As measured, MnSn2 (I4/mcm) has a formation enthalpy of -27.4 kJ/mol (tetragonal, 298 K). When MnSn2 in I4/mcm is calculated with RPBE, the ΔHf is 0.0 eV/atom.

Experiment gives ZnCr2S4 (Fd-3m) a bulk modulus of 96 GPa (300 K, synchrotron powder XRD in a diamond anvil cell with helium). We ran SCAN on spinel ZnCr2S4 in Fd-3m and found that its incompressibility is 99 GPa.

We ran DFT-LDA on triclinic Ba6Al4(B6O13)(B6O14)(BO3)2 in P-1, #2 and found that its lattice constant a is 6.941 angstrom, its unit-cell edge length b is 13.667 angstrom, its c lattice constant is 14.509 angstrom, its lattice angle α is 86.03 °, its angle between the a and c axes is 89.31 ° and its angle between the a and b axes is 83.30 °.

When lacunar spinel AlV4S8 in F-43m, #216 is calculated with BEEF-vdW, the local spin moment on V is 1.11 Bohr magnetons.

In experiments on KI (Fm-3m), the highest zone-centre phonon is 101 cm⁻¹ (film, far-infrared transmission). When KI in Fm-3m is calculated with rev-vdW-DF2 (remark: without LO-TO splitting), the maximum zone-center phonon frequency (no LO-TO splitting) is 105 cm^-1.

We ran r2SCAN+rVV10 on cubic thallium manganese trichloride and found that its volume is 24 Å³/atom.

Experiment gives CrSi2 (P6222) a = 4.428, c = 6.369 Å (hexagonal CrSi2 type, 300 K). When C40 CrSi2 in P6222 is calculated with DFT (PBE), the lattice constant a is 4.407 angstrom and the c lattice constant is 6.362 angstrom.

Measurements on ZrB2 (P6/mmm) find a bulk modulus of 215 GPa (AlB2 type). When AlB2-type zirconium boride in P6/mmm, #191 is calculated with DFT (r2SCAN), the incompressibility is 243 GPa.

As measured, La3Se4 (I-43d) has a = 9.048 Å (Th3P4 type). We ran HSEsol on Th3P4-type La3Se4 and found that its lattice constant a is 8.966 angstrom.

When KTaO3 in Pm-3m is calculated with DFT (PBEsol), the highest zone-center phonon frequency with LO-TO splitting is 789 cm^-1.

In experiments on CeSn3 (Pm-3m), the volume is 26.14 Å³/atom (diffraction). We ran AM05 on cubic CeSn3 in Pm-3m, #221 and found that its volume is 25 Å³/atom.

As measured, CaAl2 (Fd-3m) has a = 8.04 Å (C15 (Cu2Mg type), diffraction). We ran DFT (PBEsol) on MgCu2-type CaAl2 and found that its lattice constant a is 7.933 angstrom.

When monoclinic CsBa2SnS4Cl in P2_1/c, #14 is calculated with vdW-DF-cx, the lattice constant a is 9.958 angstrom, the unit-cell edge length b is 8.788 angstrom, the c lattice constant is 12.427 angstrom and the angle between the a and c axes is 90.83 °.

Measurements on GdMnO3 (Pnma) find a volume of 11.59 Å³/atom (diffraction). We ran HSE06+D3 on perovskite gadolinium manganite and found that its volume is 11 Å³/atom.

In the lab, CeO2 (Fm-3m) shows a C44 of 60 GPa (Brillouin scattering). We ran BEEF-vdW on ceria (cerium(IV) oxide) and found that its c33 is 309 GPa, its c44 is 42.2 GPa and its c66 is 42.2 GPa.

When monoclinic Tl2BiP2S7 in C2/c, #15 is calculated with optB86b-vdW, the lattice constant a is 23.084 angstrom, the unit-cell edge length b is 6.698 angstrom, the c lattice constant is 18.432 angstrom and the angle between the a and c axes is 121.08 °.

When Bi2CdS4 in C2/m is calculated with hybrid DFT (HSE06), the volume is 25 Å³/atom.

We ran vdW-DF-cx on orthorhombic ferric oxychloride (FeOCl) in Pmmn, #59 (remark: in its own antiferromagnetic order) and found that its magnetic moment is 0.0 Bohr magnetons per atom.

In experiments on ZrSiO4 (I41/amd), a = 6.59, c = 5.99 Å (zircon). We ran BEEF-vdW on tetragonal zirconium orthosilicate (ZrSiO4) in I4_1/amd, #141 and found that its lattice constant a is 6.681 angstrom and its c lattice constant is 6.038 angstrom.

In experiments on KBO2 (R-3c), the volume is 14.37 Å³/atom (diffraction). We ran SCAN on rhombohedral potassium metaborate (KBO2) in R-3c, #167 and found that its volume is 14 Å³/atom.

In the lab, Cu2ZnGeSe4 (I-42m) shows a volume of 21.73 Å³/atom (diffraction). When stannite-type CZGSe is calculated with OFR2, the volume is 21 Å³/atom.

In experiments on BaF2 (Fm-3m), the shear modulus is 25.5 GPa (fluorite, 298 K, Hill average, pulse superposition), the Young's modulus is 65 GPa (cubic, polycrystal, 293 K), the Poisson's ratio is 0.31 (cubic, polycrystal, 293 K), the C11 is 91 GPa and the C12 is 41 GPa (293 K). When fluorite-type barium difluoride is calculated with r2SCANh, the isotropic shear modulus is 26.0 GPa, the tensile modulus (isotropic) is 68.4 GPa, the isotropic Poisson ratio ν is 0.316, the c11 is 95.4 GPa, the c12 is 45.1 GPa and the c13 is 45.1 GPa.

Experimentally, HfMo2 (Fd-3m) has a = 7.562 Å (MgCu2 type). We ran RPBE on C15 HfMo2 and found that its lattice constant a is 7.617 angstrom.

We ran r2SCAN, corrected for spin-orbit coupling on monoclinic tantalum(III) chloride (TaCl3) in C2/m, #12 and found that its calculated minimum direct band gap is 0.66 eV.

As measured, Ag2GeS3 (Cmc21) has a formation enthalpy of -198 kJ/mol (298 K, EMF). We ran hybrid DFT (HSE06) on Ag2GeS3 in Cmc21 and found that its ΔHf is -0.3 eV/atom.

In the lab, ZnGeP2 (I-42d) shows a formation enthalpy of -96.7 kJ/mol. We ran OFR2 on chalcopyrite-type ZGP and found that its ΔHf is -0.3 eV/atom.

Measurements on Mg3Al2Si3O12 (Ia-3d) find a bulk modulus of 171 GPa (pyrope, isothermal, XRD compression). When Mg3Al2Si3O12 in Ia-3d is calculated with DFT (PBEsol), the incompressibility is 166 GPa.

In the lab, In2Te3 (sphalerite, F-43m) shows a band gap of 1.04 eV. We ran mBJ on In2Te3 in Imm2 (on the r2SCAN+rVV10 structure) and found that its calculated energy band gap is 0.8 eV.

Experiment gives SnO2 (P42/mnm) a band gap of 3.5 eV (approximate). We ran G₀W₀@PBE on cassiterite (stannic oxide) (on the r2SCAN structure) and found that its calculated minimum direct band gap is 2.94 eV.

In the lab, CsH2PO4 (P21/m) shows a = 7.899, b = 6.325, c = 4.89 Å (200 K, experimental value quoted from Frazer et al., on the paper's own axes). When paraelectric CDP is calculated with r2SCAN+D3, the lattice constant a is 4.893 angstrom, the unit-cell edge length b is 6.239 angstrom, the c lattice constant is 7.784 angstrom and the angle between the a and c axes is 107.77 °.

Experimentally, RbBr (Fm-3m) has a = 6.85 Å. We ran r2SCAN0 on rock salt rubidium bromide in Fm-3m, #225 and found that its lattice constant a is 6.910 angstrom.

When PbFCl-type strontium fluoride chloride is calculated with r2SCAN0, the calculated energy band gap is 8.4 eV.